DFT (PBEsol) run on tetragonal Cu2As [P4/nmm], point defect N_i⁰, 24 atoms/cell finished: largest shift of a host atom = 0.484 Å
DFT (LDA) run on rhombohedral SrCdF4 (11-20) [R-3m], 7.9 Å slab finished: electron affinity = 3.1 eV
DFT (PBE) run on hexagonal Ag3Ge (11-20) [P-6m2], 7.2 Å slab (remark: doubtful: it includes the strain energy of another functional's geometry) finished: surface energy = 0.9 J/m²
DFT (PBEsol) run on CuPt-ordered Ga2PAs, point defect Si_Ga (next to 1 As and 3 P), 12.5% Si doping finished: lattice constant a = 3.922 Å, lattice constant c = 19.15 Å, mean distance from the doped site to its 4 nearest neighbours = 2.356 Å, change in volume per atom = -0.392 %
DFT (PBE) run on orthorhombic CsLaCdN2 [Cmc21] (remark: doubtful: it includes the strain energy of another functional's geometry) finished: energy of formation = -0.4 eV per atom
DFT (PBEsol) run on B2 PtAl (110) [Pm-3m], 17.3 Å slab finished: work function = 4.8 eV
DFT (PBE) run on CaFeCoAs2 [I-4m2] finished: lattice constant a = 3.890 Å, lattice constant c = 11.17 Å, density = 5.988 g/cm³, mean distance to the nearest neighbour = 2.484 Å, shortest distance between two atoms = 2.319 Å
DFT (LDA) run on rhombohedral Zn2PI [R3m], isolated sheet, layer count 1 (remark: doubtful) finished: ionization potential = 4.7 eV
rSCAN run on orthorhombic BaSrTiNbO6 [Pmmm] finished: density of states within about 0.4 eV of the Fermi level = 0.222 states/eV per atom
CHGNet 0.3.0+D3(BJ) (machine-learned potential) run on GeSi2N4 [P21/m], (001) surface, 13.6 Å film finished: surface energy = 2.0 J/m²
HSEsol run on WS2, P substituting for S in a sheet, 1 in 24 finished: calculated widest gap near the Fermi level = 1.834 eV, net spin moment of the cell = 1 μB, largest spin moment on one atom = 0.094 μB
DFT (r2SCAN) run on orthorhombic Ni2CuSn (100) [Ama2], 4.2 Å slab (remark: doubtful) finished: density of states within about 0.2 eV of the Fermi level = 0.603 states/eV per atom
DFT (r2SCAN) run on Ta [Im-3m], (111) surface, 7.6 Å film (remark: doubtful: it includes the strain energy of another functional's geometry) finished: surface energy = 3.0 J/m² [measured: Ta (Im-3m): mean surface energy 2.5 J/m² (solid-vapor, at the melting point)]
DFT (PBEsol) run on GeSiO4 [Cmmm], Al substituting for Si, 1 in 4 finished: substitution energy = 1.0 eV
DFT (r2SCAN) run on HfNbS4 [P-3m1], neutral S vacancy (next to 3 Hf), 24-atom cell finished: density of states within about 0.4 eV of the Fermi level = 0.482 states/eV per atom
DFT (LDA) run on cubic Ag2O [Pn-3m], (111) surface, 10.9 Å film finished: electron affinity = 5.1 eV
DFT (LDA) run on trigonal TiS2 [P-3m1], isolated sheet, 5-layer-thick film finished: work function = 5.9 eV
DFT (PBEsol) run on Zn5S2Se2Te [Imm2] finished: bulk modulus = 68 GPa
HSE06@PBE run on trigonal B3AlN4 (11-20) [P3m1], 5.4 Å slab finished: electron affinity = 2.6 eV
MACE-MPA-0 (machine-learned potential) run on PtNiAl2 [P21], (100) surface, 14.2 Å film finished: surface energy = 1.4 J/m²
DFT (LDA) run on Zr2CN [P-3m1], neutral Zr vacancy (next to 3 C and 3 N), 36-atom cell, from the pure elements (remark: doubtful: it includes the strain energy of another functional's geometry) finished: defect formation energy = 6.9 eV
PBE+D3(BJ) run on tetragonal Na2Zn (101) [I4/mcm], 11.2 Å slab (remark: doubtful: it includes the strain energy of another functional's geometry) finished: surface energy = 0.4 J/m²
DFT (r2SCAN) run on W3Se5S, isolated sheet (remark: doubtful) finished: ionization potential = 5.5 eV
r2SCAN+rVV10 run on monoclinic CuNi2I6 [C2/m], isolated sheet, 2-layer-thick film (remark: not the ground state) finished: net moment = 0.5 μB per atom
HSE06@PBE run on MgZn5O6 [P31m] finished: calculated smallest direct gap = 2.991 eV
DFT (PBEsol) run on tetragonal LaIrSi3 [I4mm], point defect V_Si⁰ (4-fold site), relative to the pure elements, supercell of 25 atoms finished: defect formation energy = 2.5 eV
hybrid DFT (HSE06) run on trigonal TiO2 (10-11) [P3121], 7.8 Å slab finished: calculated band gap = 4.9 eV [measured: bulk TiO2 (anatase, I41/amd): band gap 3.2 eV]
MACE-MPA-0 (machine-learned potential) run on monoclinic Pd2TeS3 [P21] finished: energy of formation = -0.2 eV per atom
DFT (r2SCAN) run on hexagonal Mg4AsBr4Cl [P-6] finished: energy of formation = -1.5 eV per atom
DFT (PBEsol) run on monoclinic ZrMoPt4Si6 [Pm], point defect Pt_i⁰, 24 atoms/cell finished: largest shift of a host atom = 0.522 Å
DFT (r2SCAN) run on monoclinic PbSbS2Br (100) [C2/m], 13.7 Å slab finished: surface energy = 0.1 J/m²
PET-OMAD-S+D3(BJ) (machine-learned potential) run on monoclinic Sn2PtS2Se4 [Cm] finished: shear modulus (Hill average) = 28.87 GPa, Young's modulus (Hill average) = 73.63 GPa, Poisson's ratio (Hill average) = 0.275